## Pd2Ni2SiGe3 (Pm), -1.5% uniaxial strain along [100]
GGA-PBEsol results
DOS within ~0.2 eV of E_F: 0.359 states/eV per atom
E(ε) − E(0): 1.690 meV atom⁻¹
longitudinal stress in uniaxial tension (+) or compression (−): -2.353 GPa

## ordered SrTi0.5Zr0.5O3 (P4/mmm)
GGA-PBE results
density: 5.063 g cm⁻³
mean distance to the closest neighbouring atom: 2.157 Å
unit-cell parameter a: 4.079 Å
length of lattice vector c: 8.088 Å
average distance from the Zr site to its 6 nearest neighbors: 2.065 Å

## HfNbGe4 (F222), -1.5% biaxial strain in the (001) plane
GGA-PBE results
DOS within ~0.2 eV of E_F: 0.308 states/eV per atom
E(ε) − E(0): 5.838 meV atom⁻¹
half-trace of the in-plane stress tensor (compression negative): -3.746 GPa

## ordered SrHf0.5Ti0.5O3 (I4/m)
r2SCAN+rVV10 results
remark: doubtful
electron band mass: 0.83 m_e

## ordered AlP0.2As0.6Sb0.2 (Cm)
LAK results
remark: doubtful: it includes the strain energy of another functional's geometry
E_form: -0.5 eV/atom

## ZrTe2 (P-3m1), +1% biaxial strain in the (0001) plane
PBE+D3(BJ) results
mean atomic volume: 29 Å^3/atom

## RhCuAl2 (P2/m)
revPBE results
DOS within ~0.2 eV of E_F: 0.336 states/eV per atom
⟨v_F⟩: 6.951 10⁵ m/s

## ordered Si0.5Ge0.5 (P3m1), +1.2% uniaxial strain along [11-20]
PET-OMat-S (machine-learned potential) results
remark: without LO-TO splitting
ω_max(Γ): 465 cm^-1
lab value: Si0.5Ge0.5 (diamond-type random alloy, Fd-3m): highest zone-centre phonon = 490 cm⁻¹ (film, 300 K, Raman scattering)

## Ag3In5 (Amm2)
r2SCAN+D4 results
remark: doubtful: it includes the strain energy of another functional's geometry
E_form: 0.0 eV/atom

## ordered Sn0.125Si0.875C (P3m1)
GGA-PBE results
unit-cell parameter a: 3.155 Å
length of lattice vector c: 20.76 Å
density: 3.819 g cm⁻³
mean distance to the closest neighbouring atom: 1.906 Å

## TiWO5 (C2), on the lattice of HfWO5
GGA-PBEsol results
electron band mass: 1.50 m_e

## CrTiCN (R3m), +2% biaxial strain in the (0001) plane, other dimensions held
PET-OMat-S (machine-learned potential) results
remark: not the ground state
E(ε) − E(0): 14.27 meV atom⁻¹
half-trace of the in-plane stress tensor (compression negative): 12.10 GPa

## ordered Sn0.5Si0.5S2 (C2)
SCAN results
calculated E_g: 2.0 eV

## BaLaScO4 (I4mm)
SevenNet-0+D3(BJ) (machine-learned potential) results
E_form: -3.4 eV/atom

## K3BiMn2O6 (Fddd)
PBE+U results
E_form: -1.7 eV/atom

## NaCl-type GaN
r²SCAN results
E_form: -0.2 eV/atom
lab value: GaN (P63mc): formation enthalpy = -0.817 eV/atom (N2 equilibrium pressure)

## MgZnGe2O6 (R3)
WC results
calculated smallest direct gap: 3.073 eV

## NbCoSn (F-43m), +1.5% biaxial strain in the (001) plane, other dimensions held
GGA-PBEsol results
mean distance to the closest neighbouring atom: 2.576 Å
shortest Co–neighbor distance in the first coordination shell: 2.576 Å
longest Co–X distance (X = first-shell neighbor): 2.576 Å

## ordered Sn0.5Si0.5O2 (Cmmm), +3% biaxial strain in the (001) plane
CHGNet 0.3.0 (machine-learned potential) results
frequency of the lowest Γ-point optical mode (negative values denote imaginary frequencies): 149.8 cm^-1

## Rb2SeCl3I3 (R3m), at 6 GPa
GGA-PBEsol results
electron band mass: 0.21 m_e

## ordered CdAl1.5Ga0.5S4 (C2), +4.5% biaxial strain in the (010) plane
GGA-PBEsol results
calculated E_g: 2.2 eV

## ordered HfVSi1.5Ge0.5 (Pm), +1.6% biaxial strain in the (001) plane
r²SCAN results
unit-cell parameter a: 5.126 Å
b-axis length: 3.695 Å
length of lattice vector c: 7.019 Å
density: 8.183 g cm⁻³
mean distance to the closest neighbouring atom: 2.516 Å
shortest V–neighbor distance in the first coordination shell: 2.515 Å

## ordered W0.5Mo0.5Co3 (P-6m2), -1% uniaxial strain along [0001]
GGA-PBE results
DOS within ~0.2 eV of E_F: 0.688 states/eV per atom
spin polarization around the Fermi energy: -17.87 %
highest spin moment of any atom: 0.378 μ_B
E(ε) − E(0): 1.734 meV atom⁻¹
longitudinal stress in uniaxial tension (+) or compression (−): -4.567 GPa

## Au2SnSe3 (Imm2)
GGA-PBEsol results
unit-cell parameter a: 4.363 Å
b-axis length: 12.48 Å
length of lattice vector c: 5.856 Å
density: 7.805 g cm⁻³
mean distance to the closest neighbouring atom: 2.542 Å

## TiPBr, sheet, +3% uniaxial strain in its plane, at right angles to a shortest lattice vector, other dimensions held
GGA-PBEsol results
mean distance to the closest neighbouring atom: 2.482 Å
thickness excluding van der Waals radii: 5.462 Å
shortest P–neighbor distance in the first coordination shell: 2.431 Å
longest P–X distance (X = first-shell neighbor): 2.479 Å

## SnGeTe2 (Fd-3m)
r²SCAN results
relative energy vs. R-3m ordering: 0.068 meV atom⁻¹

## Cs3KAg2Sb2 (Pm), +3% biaxial strain in the (001) plane, other dimensions held
HSE06@PBE results
calculated smallest direct gap: 1.494 eV

## Ti2NbAl5 (Pmm2), -2% biaxial strain in the (100) plane
GGA-PBE results
longest Al–X distance (X = first-shell neighbor): 2.925 Å
out-of-plane strain ε_⊥ for the (100) orientation: 1.771 %

## SrCoSiO4 (Pnma)
PBE+U results
highest spin moment of any atom: 2.730 μ_B

## Sn3Ge3N8 (P-6), -1% biaxial strain in the (0001) plane
GGA-PBEsol results
E(ε) − E(0): 2.081 meV atom⁻¹
half-trace of the in-plane stress tensor (compression negative): -2.197 GPa

## Ti4Al2CN (P-3m1), -1.5% biaxial strain in the (0001) plane
r2SCAN+rVV10 results
DOS within ~0.2 eV of E_F: 0.409 states/eV per atom

## InN, +1.5% biaxial strain in the (0001) plane
GFN1-xTB (tight binding) results
frequency of the lowest Γ-point optical mode (negative values denote imaginary frequencies): 67.53 cm^-1